First-principles data

HSE06 gives ScInO3 [R32] (+1% uniaxial strain along [1-100]) a theoretical smallest direct gap of 4.724 eV.
MACE-MPA-0 (machine-learned potential) gives CrMoN2 [P-3m1] a bulk modulus of 411 GPa.
LDA predicts that ordered Ti0.5Zr0.5Se2 [P-3m1] has a formation energy of -1.24 eV/atom.
PBE gives GeY2S4 [I-4m2] (+2.25% uniaxial deformation along [001], cell otherwise fixed) an energy relative to the unstrained cell of 4.004 meV/atom and a uniaxial stress, positive in tension of 2.395 GPa.
Experimentally, NbN (P63/mmc) has a volume of 10.55 Å³/atom (diffraction). LDA predicts that delta′-NbN [P63/mmc] has a volume of 10.7 Å³/atom.
MACE-MPA-0 (machine-learned potential) gives NiMn2SnO6 [R3] (remark: not the ground state) an elastic constant C44 of 71.46 GPa, a Poisson's ratio (Hill average) of 0.323, a longitudinal speed of sound in a polycrystal of 6.828 km/s, a transverse speed of sound in a polycrystal of 3.489 km/s and an elastic Debye temperature of 522.3 K.
PBE predicts that TaCoCr [P3m1] has a formation energy of 0.18 eV/atom.
rev-vdW-DF2 predicts that K2CdF2Br2 [P4/mmm] has a volume of 27.4 Å³/atom.